Task: estimate the DFT-PBEsol result for In$_{3}$Ga$_{2}$As$_{4}$Bi in R3m.
Answer: B$_{0}$ 53 GPa

Task: estimate the DFT-PBEsol result for ordered Mg$_{0.4}$Cd$_{0.6}$S in R$\bar{3}$m.
Answer: static dielectric constant κ 23.3

Task: estimate the DFT-PBEsol result for PbHg$_{2}$MgTe$_{3}$S in P1.
Answer: isotropic aggregate V$_{S}$ 1.112 km s⁻¹ and Debye temperature Θ$_{D}$ from the average sound velocity 117.3 K

Task: estimate the hybrid DFT (HSE06) result for PbBiO$_{2}$F in P2$_{1}$/m.
Answer: computed band-gap energy 3.27 eV

Q: What does HSE06+D3(BJ) give for InSbS3 in C2/m (+0.5% biaxial strain in the (100) plane)?
A: The lowest ω$_{opt}$(Γ) (< 0 if imaginary) is -32.34 cm^-1.

Task: estimate the DFT-PBEsol result for CsKPdH$_{2}$ in I4mm.
Answer: B$_{0}$ 15 GPa

Task: estimate the DFT-PBEsol result for Rb6OTe2 in Fm-3m (on the lattice of Cs6OTe2).
Answer: refractive index difference n$_{e}$ − n$_{o}$ 0.000

Q: What does Stillinger-Weber (force field) give for ordered CdS0.2Se0.2Te0.6 in R3m (+1.6% [0001] uniaxial strain, lateral dimensions fixed)?
A: The lowest ω$_{opt}$(Γ) (< 0 if imaginary) is 33.10 cm^-1.

Q: What does DFT (LDA) give for SrGe$_{2}$Se$_{3}$ in P$\bar{3}$m1?
A: The mean atomic volume is 23.9 Å3/atom.

Task: estimate the SOGGA result for hexagonal GaTe in P6$_{3}$/mmc ([1$\bar{1}$00] axis strained by +2.4%, remaining dimensions unchanged).
Answer: computed lowest direct band-gap energy E$_{dir}$ 0.401 eV
As measured, GaTe (P63/mmc) has a smallest direct gap of 1.45 eV (film, optical transmission).

Q: What does DFT-PBEsol give for CsCl-type CoFe?
A: The net magnetization is 2.25 μB per atom.
Experiment gives it a saturation moment per atom of 2.5 μB (0 K).

Task: estimate the DFT (r2SCAN) result for BiInSb$_{2}$Te$_{6}$ in Imm2.
Answer: lowest ω$_{opt}$(Γ) (< 0 if imaginary) 23.21 cm^-1

Q: What does rev-vdW-DF2 give for Mo$_{3}$Co$_{3}$Al$_{2}$ in R32?
A: The D(E) averaged from about 0.2 eV below to about 0.2 eV above E$_{F}$ is 0.895 states/eV per atom.

Task: estimate the CHGNet 0.3.0 (machine-learned potential) result for CoGaF6 in R-3.
Answer: B$_{0}$ 33 GPa

Q: What does PET-OMat-S (machine-learned potential) give for Ir$_{3}$PtGa$_{4}$ in P4/mmm?
A: The lowest ω$_{opt}$(Γ) (< 0 if imaginary) is 14.76 cm^-1.

Q: What does hybrid DFT (HSE06) give for ordered CdI$_{1.5}$Cl$_{1.5}$ in C2 (+2% (001) biaxial strain)?
A: The computed band-gap energy is 3.37 eV.

Q: What does OFR2 give for Se$_{5}$S$_{3}$ in P1 (remark: doubtful)?
A: The electron effective mass m* is 1.25 m_e.

Task: estimate the DFT-PBEsol result for LuTeF in R$\bar{3}$m (remark: without LO-TO splitting).
Answer: highest Γ-point phonon frequency 428 cm^-1

Q: What does SCAN+rVV10 give for ordered Cd$_{0.5}$Hg$_{0.5}$Te in Pmn2$_{1}$?
A: The CdTe–HgTe mixing energy (P42/mnm endmembers as reference) is 5.131 meV per atom.

Q: What does DFT-PBEsol give for ZnCdSi$_{2}$As$_{4}$ in I$\bar{4}$?
A: The computed lowest direct band-gap energy E$_{dir}$ is 0.816 eV.

Task: estimate the PET-OMAD-S (machine-learned potential) result for WC-type ZrS in P-6m2 (+2% biaxial strain in the (10-10) plane, other dimensions held) (remark: without LO-TO splitting).
Answer: highest Γ-point phonon frequency 310 cm^-1

Task: estimate the DFT (r2SCAN) result for MgMn$_{2}$Zn$_{4}$O$_{7}$ in R3m (remark: not the ground state).
Answer: calculated density 4.922 g/cm3, mean nearest-neighbour (NN) spacing 1.979 Å, lattice parameter a 3.255 Å, unit cell dimension c 55.99 Å and average distance from the Mn site to its 4 nearest neighbors 2.033 Å

Task: estimate the hybrid DFT (HSE06) result for K$_{2}$CuAs in Cmcm.
Answer: calculated density 3.161 g/cm3, mean nearest-neighbour (NN) spacing 2.873 Å, lattice parameter a 10.08 Å, unit cell dimension b 7.612 Å, unit cell dimension c 5.933 Å and mean bond length at the K site for 15-fold coordination 3.684 Å

Task: estimate the DFT-PBEsol result for Ta$_{3}$Nb$_{3}$Mo$_{2}$WMn$_{3}$ in Imm2.
Answer: B$_{0}$ 242 GPa

Task: estimate the DFT (r2SCAN) result for PdAl in R-3m.
Answer: calculated density 7.793 g/cm3, mean nearest-neighbour (NN) spacing 2.640 Å and mean bond length at the Pd site for 8-fold coordination 2.643 Å
In experiments on PdAl (rhombohedral, R-3), the density is 7.75 g/cm³ (298 K, X-ray density, X-ray diffraction).

Task: estimate the vdW-DF3-opt2 result for MgSnGe$_{2}$O$_{6}$ in R3.
Answer: computed lowest direct band-gap energy E$_{dir}$ 2.227 eV

Task: estimate the PET-OMAD-S (machine-learned potential) result for Zn2Ge2P3Bi in C2.
Answer: B$_{0}$ 67 GPa

Task: estimate the DFT (r2SCAN) result for Be$_{2}$Zn$_{3}$S$_{4}$Se in I$\bar{4}$m2.
Answer: calculated density 3.885 g/cm3, mean nearest-neighbour (NN) spacing 2.247 Å, lattice parameter a 3.691 Å, unit cell dimension c 26.44 Å and average distance from the Be site to its 4 nearest neighbors 2.205 Å

Q: What does rev-vdW-DF2 give for CaGeTeSe in P2/m?
A: The mean atomic volume is 27.8 Å3/atom.

Task: estimate the PET-OMAD-S (machine-learned potential) result for ordered Sc$_{0.5}$Al$_{0.5}$N in Pmmn.
Answer: κ$_{l}$,avg (300 K) 13.91 W/m·K and average κ$_{L}$ at 300 K (isotopically pure) 13.91 W/m·K

Task: estimate the HSE03 result for AuAg$_{4}$Sb in P2/m.
Answer: D(E) averaged from about 0.4 eV below to about 0.4 eV above E$_{F}$ 0.249 states/eV per atom

Q: What does OFR2 give for PdAuIn$_{2}$ in P$\bar{3}$m1?
A: The formation energy from the elements is -0.39 eV/atom.